DyCuAs2 (P4/nmm): theory against experiment

Lattice constant c. Calculations give 9.684 Å with GGA-PBEsol. In the lab it is 9.847 Å (295 K, diffraction) and 9.847 Å (powder X-ray diffraction).

Volume. Calculations give 18.05 Å³/atom with GGA-PBEsol, 18.54 Å³/atom with r2SCAN meta-GGA, 17.43 Å³/atom with LDA+U, 18.84 Å³/atom with GGA-PBE and 18.82 Å³/atom with SevenNet-l3i5 (machine-learned potential). Measurements give 18.57 Å³/atom (295 K, diffraction).

Lattice constant a. Calculations give 3.862 Å with GGA-PBEsol. In the lab it is 3.884 Å (powder X-ray diffraction).